DFT results

Formula  Space group  Functional  Calculated bandgap [eV]  experiment
O14 Sr1 Ta8  Pbam  HSE06 hybrid DFT  1.09  -
Ba4 Hf3 O10  I4/mmm  r2SCAN meta-GGA  4.16  -
CuMg2IrO6  P21/c  r2SCAN meta-GGA  0.00  -
In3 Se4 Tl1  I422  HSE06 hybrid DFT  0.62  -
In2 S5  C2/c  HSE06+D3  2.00  -
zinc blende GaSb  F-43m  r²SCAN+rVV10  0.48  band gap 0.67 eV
As3 In5 S3  Pmm2  DD-r²SCANH with spin-orbit coupling  1.19  -
C2 Ga1 Zr4  Cmcm  r2SCAN meta-GGA  0.00  -
O9 Ra3 Sc4  R-3m  HSE06 hybrid DFT  5.12  -
Ge1 Pd1 V6  Pm-3  r2SCAN meta-GGA  0.00  -
Li2 O7 W2  P-1  HSE06 hybrid DFT  5.23  optical gap 4.03 eV (powder, absorption onset in UV-Vis diffuse reflectance)
MgNi3Si2  P6/mmm  r2SCAN meta-GGA  0.00  -